Calculated properties

TiRu7O16 [No. 71] by r²SCAN, for the best-conducting or the mean polarisation (remark: above a zero of ε1 at 0.52 eV that is too damped to count) → energy of the lowest plasmon for the best-conducting or the mean polarisation 10.09 eV
K3TaNb2(BO3)6 [No. 2] by HSE06, on the structure from r²SCAN → electronic permittivity in HSE06 3.15
nickel stannate [No. 148] by r²SCAN+rVV10 → calculated band gap 1.80 eV
bismuth arsenide [No. 62] by DFT (r2SCAN) → bulk modulus 26 GPa
CaRhIn2 [Cmcm] by DFT (r2SCAN) → energy of formation -0.63 eV per atom
BaB2C16 [No. 65] by DFT (r2SCAN) → net moment 0.00 μB per atom
Ba2BiNbO6 [C2/m], no spin by hybrid DFT (HSE06) → calculated least direct gap 3.17 eV, density 7.14 g/cm³ [expt.: Ba2BiNbO6 (double perovskite, R-3): smallest direct gap = 3.24 eV (film, UV-vis transmission and reflection)]
Zn6ScHfN6 [P-3m1] by DFT (r2SCAN) → least plasma energy over polarisations 1.31 eV, ratio of the second-greatest to the greatest of the three principal plasma energies 1, share of sunlight that a flat surface absorbs 74 %, transmittance of daylight through a film 10 nm thick 78 %, plasmonic quality −ε1/ε2 at 633 nm 0.00, reflectance at 633 nm 19 %
Ag2CdSiS4 [No. 121] by DFT (r2SCAN) → density 4.51 g/cm³, energy above competing phases 14 meV/atom, cohesive energy 3.47 eV/atom
ordered Na2Sn0.5Ge0.5BrCl3 [No. 1] by G₀W₀@r²SCAN (with r²SCAN's spin-orbit coupling added) → calculated least direct gap by G0W0 with spin-orbit coupling 4.69 eV, calculated excess of the least direct gap over the band gap by G0W0 with spin-orbit coupling 0.07 eV
silver niobium oxide [No. 161] by QSGW with the vertex → band gap by QSGW with the vertex 3.90 eV, least direct gap by QSGW with the vertex 4.01 eV [expt.: AgNbO3 (Pbcm): optical gap = 2.8 eV (roughly, at an unstated temperature, by optical absorption, on a polycrystal); AgNbO3 (perovskite): band gap = 2.8 eV]
Sc6Ti2O13 [No. 38] by DFT-LDA → calculated band gap 2.70 eV
zinc-blende beryllia, temperature: 300, grain: 20 by Boltzmann equation in PBEsol → mean lattice thermal conductivity at 300 K by the Boltzmann equation in PBEsol 426.15 W/(m K), lattice thermal conductivity in its worst direction at 300 K by the Boltzmann equation in PBEsol 426.15 W/(m K), ratio of the best direction's lattice thermal conductivity to the worst's at 300 K by the Boltzmann equation in PBEsol 1.00, mean width of the phonons, as a share of their frequency, at 300 K by the Boltzmann equation in PBEsol 0.17 %, share of the lattice thermal conductivity that is tunnelling between modes at 300 K by the Boltzmann equation in PBEsol 0.24 %, mean lattice thermal conductivity in grains of 20 nm at 300 K by the Boltzmann equation in PBEsol 62.88 W/(m K) [expt.: BeO (P63mc): thermal conductivity = 2.2 W/(cm K) (ceramic, 99.5% BeO)]
KCuO2 [P4/mbm] by r²SCAN+U → density 4.01 g/cm³, energy above competing phases 59 meV/atom
Fe3Co3Rh2 [No. 123] by DFT (r2SCAN) → density 9.28 g/cm³, energy above competing phases 23 meV/atom, cohesive energy 5.03 eV/atom, states at Fermi level 0.56 per eV per atom
InAs [Pa-3], temperature: 300, grain: 50 by Boltzmann equation in PET-MAD, on a structure that the potential relaxed and DFT didn't → mean lattice thermal conductivity at 300 K by the Boltzmann equation in a learned potential 10.98 W/(m K), lattice thermal conductivity in its best direction at 300 K by the Boltzmann equation in a learned potential 10.98 W/(m K), lattice thermal conductivity in its worst direction at 300 K by the Boltzmann equation in a learned potential 10.98 W/(m K), ratio of the best direction's lattice thermal conductivity to the worst's at 300 K by the Boltzmann equation in a learned potential 1.00, mean lattice thermal conductivity with one isotope of each element at 300 K by the Boltzmann equation in a learned potential 10.99 W/(m K), mean width of the phonons, as a share of their frequency, at 300 K by the Boltzmann equation in a learned potential 1.29 % [expt.: InAs (zincblende, F-43m): thermal conductivity = 27 W/(m K) (298 K)]